First-principles data

Ta3TiSi8 (C222) (-1.2% uniaxial strain along [010]) was studied in r²SCAN, where its calculated band-gap energy equals 0.0 eV.
Within revPBE, YInAlN3 (P3m1) (on the lattice of ScInAlN3) is found to have a calculated band-gap energy of 1.4 eV.
Within HSE, NbHf$_2$FeO$_8$ (Cmm2) is found to have a calculated band-gap energy of 3.4 eV.
Within r²SCAN, m-zirconia is found to have a calculated band-gap energy of 4.2 eV. Measurements on ZrO2 (P21/c) find a band gap of 5.3 eV.
L12-ordered Au$_3$Cu was studied in SCAN, where its calculated band-gap energy equals 0.0 eV. In the lab, it shows a band gap of 0 eV (ordered L1_2, metallic, no gap).
Within r²SCAN, ordered MoSe$_{0.5}$Te$_{1.5}$ (P3m1) is found to have a calculated band-gap energy of 0.7 eV.
Within GGA-PBE, SnMgO$_2$ (Imma) (Imma order) is found to have a calculated band-gap energy of 1.8 eV.
Ti2CO (P-6m2) was studied in MS2, where its calculated band-gap energy equals 0.0 eV.
In2GeSiO7 (Cm) was studied in revTPSS, where its calculated band-gap energy equals 2.6 eV.
Within GW (G0W0 from LDA), zincblende aluminum phosphide is found to have a calculated band-gap energy of 2.4 eV. In experiments on it, the band gap is 2.43 eV.
ZnPbSeTe (R3m) was studied in DFT-LDA, where its calculated band-gap energy equals 0.6 eV.
Within HSE06@PBE, Ta$_2$LiKO$_6$ (R3) is found to have a calculated band-gap energy of 4.7 eV.
Within DFT-LDA, LiSbTe2 (R-3m) is found to have a calculated band-gap energy of 0.7 eV.
Hf3Zr2TiN6 (Cm) (+0.5% uniaxial strain along [100]) was studied in GGA-PBE, where its calculated band-gap energy equals 0.0 eV.
Within GGA-PBEsol, PbAuNi$_2$ (Fm$\bar{3}$m) is found to have a calculated band-gap energy of 0.0 eV.
Within HSE03, NbTaSrLi$_2$O$_7$ (Cmmm) is found to have a calculated band-gap energy of 3.0 eV.